Simulation summary

trigonal AcH2Br (P-3m1, No. 164)
functional: HSE06
computed least direct gap: 4.31 eV
computed band gap with spin-orbit coupling: 3.71 eV
computed least direct gap with spin-orbit coupling: 4.23 eV

triclinic K3Tl2US6 (P-1, No. 2)
functional: r2SCAN+rVV10
computed least direct gap: 0.39 eV
computed band gap with spin-orbit coupling: 0.30 eV

monoclinic Sb2AsSe2 (C2/m, No. 12)
functional: GW (G0W0 from HSE06)
computed least direct gap: 0.60 eV
quasiparticle weight at valence top: 0.78
quasiparticle weight at conduction bottom: 0.79
computed band gap with spin-orbit coupling: 0.44 eV
computed least direct gap with spin-orbit coupling: 0.59 eV

tetragonal AlNbVO6 (P4_2nm, No. 102)
functional: HSE06
computed least direct gap: 3.13 eV

monoclinic AcAsO3 (P2_1/m, No. 11)
functional: HSE06
computed least direct gap: 4.24 eV
computed band gap with spin-orbit coupling: 4.23 eV
computed least direct gap with spin-orbit coupling: 4.23 eV

monoclinic CsHgAsSe3 (P2_1/c, No. 14)
functional: HSE06
computed least direct gap: 2.31 eV
computed band gap with spin-orbit coupling: 2.25 eV
computed least direct gap with spin-orbit coupling: 2.27 eV

orthorhombic C9H11ClCuN6 (Pmn2_1, No. 31)
functional: r2SCAN+rVV10
computed least direct gap: 1.93 eV

Tl2BeF4 (Pnma)
functional: HSE06
computed least direct gap: 5.51 eV
computed band gap with spin-orbit coupling: 5.14 eV
computed least direct gap with spin-orbit coupling: 5.23 eV

Mn2O3 (P-1)
functional: HSE06
computed least direct gap: 2.64 eV
experiment: band gap 0.45 eV (ζ, perovskite, direct)

monoclinic CuInSeS (Cc, No. 9)
functional: HSE06
computed least direct gap: 1.01 eV
computed band gap with spin-orbit coupling: 0.97 eV
computed least direct gap with spin-orbit coupling: 0.97 eV
experiment: CuInSeS (I-42d): band gap 1.25 eV (powder, diffuse reflectance); CuInSeS (alloy, I-42d): band gap 1.2 eV

rhombohedral Sr7Y6SF30 (R-3, No. 148)
functional: HSE06
computed least direct gap: 6.75 eV
computed band gap with spin-orbit coupling: 6.73 eV

triclinic C16H20O3 (P-1, No. 2)
functional: HSE06
computed least direct gap: 2.96 eV
computed band gap with spin-orbit coupling: 2.86 eV

triclinic C14H12N4O3 (P-1, No. 2)
functional: HSE06
computed least direct gap: 4.07 eV
computed band gap with spin-orbit coupling: 4.07 eV

tetragonal LiUN2 (I4_1/amd, No. 141)
functional: HSE06
computed least direct gap: 2.57 eV

monoclinic PbNi(SO4)2 (C2/m, No. 12)
functional: HSE06
computed least direct gap: 5.68 eV
computed band gap with spin-orbit coupling: 5.34 eV

rhombohedral Ca2CeWO6 (R-3, No. 148)
functional: HSE06
computed least direct gap: 1.67 eV